How well do first-principles methods describe glaserite-type K3TmV2O8?

Lattice constant c
- calculated, PBE+U: 7.662 Å
- lab: 7.609 Å (293 K, diffraction)

Lattice constant a
- calculated, PBE+U: 5.971 Å
- lab: 5.883 Å (single crystal, 293 K, single-crystal X-ray diffraction)

Volume
- calculated, PBE+U: 16.9 Å³/atom
- calculated, r2SCAN: 15.96 Å³/atom
- calculated, r2SCAN+rVV10: 15.64 Å³/atom
- lab: 16.29 Å³/atom (293 K, diffraction)